{"formula": "Ga4AlSb5", "sg": "Imm2", "case": "+4.5% shear strain between [001] and [010]", "xc": "r2SCAN", "remark": "without LO-TO splitting", "highest-frequency Γ mode without LO–TO splitting [cm⁻¹]": 321}
{"formula": "BaSrCa2S8", "sg": "P2", "xc": "HSE06", "maximum phonon frequency at Γ (simulation cell) [cm⁻¹]": 492.1, "mixing energy relative to SrCaS4 and BaCaS4 in the P2/c structure [meV per atom]": 3.680}
{"formula": "Rh3PtGa2", "sg": "P2/m", "case": "+1% biaxial strain in the (001) plane", "xc": "HISS", "cell volume per atom [A^3/atom]": 14}
{"formula": "CsKCaH4", "sg": "I4mm", "xc": "ωB97X", "calculated direct gap Eg,dir [eV]": 9.051}
{"formula": "B2 ruthenium aluminide", "case": "-1.5% [111] uniaxial strain", "measured": "unstrained RuAl (Pm-3m): volume 13.39 Å³/atom (diffraction)", "xc": "vdW-DF-cx", "cell volume per atom [A^3/atom]": 13}
{"formula": "NbAu5", "sg": "Cmmm", "case": "-1.6% [001] uniaxial strain", "xc": "PBEsol", "remark": "without LO-TO splitting", "highest-frequency Γ mode without LO–TO splitting [cm⁻¹]": 172}
{"formula": "W4Nb3", "sg": "R3m", "xc": "r2SCAN", "density ρ [g/cm3]": 14.45, "avg. NN distance rNN [Å]": 2.757, "length of lattice vector a [Å]": 4.543, "unit-cell parameter c [Å]": 19.56, "average distance from the Nb site to its 8 nearest neighbors [Å]": 2.794}
{"formula": "rutile vanadium dioxide", "sg": "P4_2/mnm", "case": "uniaxial ε_[110] = +2%, ε⊥ = 0", "xc": "PBEsol", "near-Fermi-level density of states (DOS, window half-width ≈ 0.2 eV) [states/eV per atom]": 0.520, "spin polarization near EF [%]": 82.96, "maximum spin magnetic moment on a single atom [μB]": 0.883, "ΔE vs. the undeformed cell [meV per atom]": 6.077, "applied uniaxial stress (σ > 0 for tension) [GPa]": 9.707}